Calculated properties

## body-centered cubic V
r²SCAN results
calculated bandgap energy: 0.00 eV
expt.: band gap = 0 eV (a metal, no gap)